Computed values

compound	space group	case	functional	result	expt.
D019 Fe3Sn	P6_3/mmc	-	OFR2	N(E) within ~0.2 eV of E_F 0.571 states/eV per atom; spin polarisation of the electronic states near the Fermi level -2.05 %; largest on-site spin moment 2.377 μB	ordered moment 2.27 μB (single crystal, for Fe, 2 K, SQUID saturation magnetisation per Fe)
TiVGe	P4/nmm	+3.6% shear strain between [001] and [110]	HSE06	N(E) within ~0.2 eV of E_F 0.432 states/eV per atom; strain energy E_s 5.992 meV atom⁻¹; shearing stress 3.597 GPa	-
Hf3ZrN4	Pmm2	-	HSE03+SOC	N(E) within ~0.2 eV of E_F 0.195 states/eV per atom	-
AgAuSn	R-3m	-	r2SCAN+SOC	N(E) within ~0.2 eV of E_F 0.290 states/eV per atom	-
Ba2Au2Zn	Immm	-	HSE06	N(E) within ~0.2 eV of E_F 0.383 states/eV per atom	-
Cu2SnTe3	Imm2	at 1.5 GPa	optB86b-vdW	N(E) within ~0.2 eV of E_F 0.126 states/eV per atom	-
Ti3MoCu2	P4/mmm	-	LDA	N(E) within ~0.2 eV of E_F 1.192 states/eV per atom	-
ZnHfPtPd	F-43m	on the lattice of MgHfPtPd	vdW-DF-cx	N(E) within ~0.2 eV of E_F 0.526 states/eV per atom; Fermi velocity averaged over the Fermi surface 5.817 10⁵ m/s	-
Ir2NiAg2	R-3m	-	r2SCAN+rVV10	N(E) within ~0.2 eV of E_F 0.864 states/eV per atom; spin polarisation of the electronic states near the Fermi level -23.18 %; largest on-site spin moment 0.616 μB	-
LaYRu4	F-43m	-	r2SCAN	N(E) within ~0.2 eV of E_F 1.149 states/eV per atom; unscreened plasma energy averaged over polarisation directions 3.714 eV; direction-averaged ρλ 13.12 10⁻¹⁶ Ω m²	-
BaZnGa2Mg	I-4m2	-	LDA	N(E) within ~0.2 eV of E_F 0.444 states/eV per atom	-
HfTi3Ga2	P-3m1	-	LDA	N(E) within ~0.2 eV of E_F 1.083 states/eV per atom	-
Cd4S2SeTe	C2/m	-	optPBE-vdW	N(E) within ~0.2 eV of E_F 0.185 states/eV per atom	-
PtAlSi	P4/nmm	-	PBEsol	N(E) within ~0.2 eV of E_F 0.353 states/eV per atom; unscreened plasma energy averaged over polarisation directions 6.614 eV; unscreened plasma energy in the basal plane 7.076 eV; Drude plasma frequency for light polarized along c 5.576 eV; direction-averaged ρλ 10.87 10⁻¹⁶ Ω m²; basal-plane resistivity scaling figure of merit (ρ_0λ) 9.545 10⁻¹⁶ Ω m²	-
Ta3WN4	P-6m2	-	rev-vdW-DF2	N(E) within ~0.2 eV of E_F 0.305 states/eV per atom	-
Ti2Ag	I4/mmm	-	rVV10	N(E) within ~0.2 eV of E_F 0.787 states/eV per atom; Fermi velocity averaged over the Fermi surface 3.096 10⁵ m/s	-